DFT results

| compound | symmetry | system | functional | remark | result | expt. |
|---|---|---|---|---|---|---|
| WIr5Pd2 | Fmmm | - | MACE-MPA-0 (machine-learned potential) | - | lowest optical phonon at the zone centre (negative if imaginary) 94.49 cm⁻¹ | - |
| SrPbZn2Cl8 | I-4 | - | DFT-r2SCAN | - | density 3.863 g/cm³; mean distance to the nearest neighbour 2.400 Å; lattice constant a 6.499 Å; lattice constant c 14.44 Å; mean distance from the Pb site to its 8 nearest neighbours 3.024 Å | - |
| PbHg2Te3 | P-3m1 | - | DFT-PBEsol | - | formation energy -0.2 eV per atom | - |
| ε-Ti2N | - | -2.4% biaxial strain in the (100) plane | rVV10 | doubtful: the average over energy may be far from the value at the Fermi level itself, and can even change the other way | density of states within about 0.2 eV of the Fermi level 0.502 states/eV per atom | - |
| Hg2GeTe4 | I-4 | - | MACE-MPA-0 (machine-learned potential) | without LO-TO splitting | highest zone-center phonon 182 cm⁻¹ | - |
| YSn3 | I4/mmm | - | MACE-MPA-0 (machine-learned potential) | - | volume 27 Å³ per atom | - |
| TaCo2Ni | I-4m2 | +3% shear strain between [100] and [001] | HISS | - | density of states within about 0.2 eV of the Fermi level 0.305 states/eV per atom; spin polarisation near the Fermi level -24.34 %; largest spin moment on one atom 2.206 μB | - |
| ScBr2I | C2/m | +2.4% biaxial strain in the (001) plane | PET-MAD-S 1.6+D3(BJ) (machine-learned potential) | - | energy relative to the unstrained cell 5.464 meV/atom; mean in-plane stress, positive in tension 1.052 GPa | - |
| RuCuZn2 | P4/mmm | - | DFT (LDA) | - | calculated band gap 0.0 eV | - |
| Ge4Sn3Se2Te5 | R3m | - | PET-OMat-S (machine-learned potential) | - | shear modulus (Hill average) 13.58 GPa; Young's modulus (Hill average) 35.33 GPa; elastic constant C11 64.42 GPa; elastic constant C12 19.31 GPa; elastic constant C13 20.40 GPa; elastic constant C33 31.77 GPa | - |
| Hf4FeIr3 | I4/mmm | - | DFT-HSE06 | - | magnetic moment 0.3 μB per atom | - |
| α-Li3N | - | -2.4% biaxial strain in the (0001) plane | DFT-PBEsol | - | hole mass (harmonic mean over directions) 1.347 m_e; energy relative to the unstrained cell 7.629 meV/atom; mean in-plane stress, positive in tension -4.380 GPa | - |
| Zr3CrSi4C8 | P1 | - | TM | - | magnetic moment 0.1 μB per atom | - |
| SrCu2SiS4 | P-42c | at 3 GPa | DFT-HSE06 | - | calculated band gap 2.1 eV | SrCu2SiS4 (P3121) at ambient pressure: band gap 3.04 eV (powder, 295 K, diffuse reflectance) |
| Sr2Al2Te5 | P-3m1 | - | HSE06+D3(BJ) | - | calculated smallest direct gap 0.875 eV | - |
| CaCoS2O8 | C2/m | +0.5% uniaxial strain along [100] | DFT-HSE06 | - | calculated band gap 5.0 eV | - |
| Ga4B3As7 | R3m | +2% biaxial strain in the (0001) plane | DFT-HSE06 | - | calculated smallest direct gap 0.868 eV; energy relative to the unstrained cell 9.185 meV/atom; mean in-plane stress, positive in tension 3.818 GPa | - |
| MgTaRh2 | Fm-3m | - | BLYP | - | volume 16 Å³ per atom | - |
| Sn2PtS6 | P-3m1 | - | DFT (LDA) | - | hole mass (harmonic mean over directions) 2.115 m_e | - |
| SrCu3O4 | Cmmm | - | MACE-MPA-0 (machine-learned potential) | - | bulk modulus 74 GPa | - |
| RbYbSe2 | P63/mmc | - | DFT-HSE06 | 4f levels left out | calculated band gap 2.9 eV | - |
| NbSn2S6 | R-3 | - | rVV10 | - | elastic constant C33 33.48 GPa; elastic constant C44 9.94 GPa; Poisson's ratio (Hill average) 0.272 | - |
| W2NiAl3 | R-3m | - | RPA@r2SCAN | - | formation energy -0.2 eV per atom | - |
| Ti2MnIn | P4/mmm | at 8 GPa | MS2 | - | density of states within about 0.2 eV of the Fermi level 0.348 states/eV per atom; mean Fermi velocity 2.729 10⁵ m/s | - |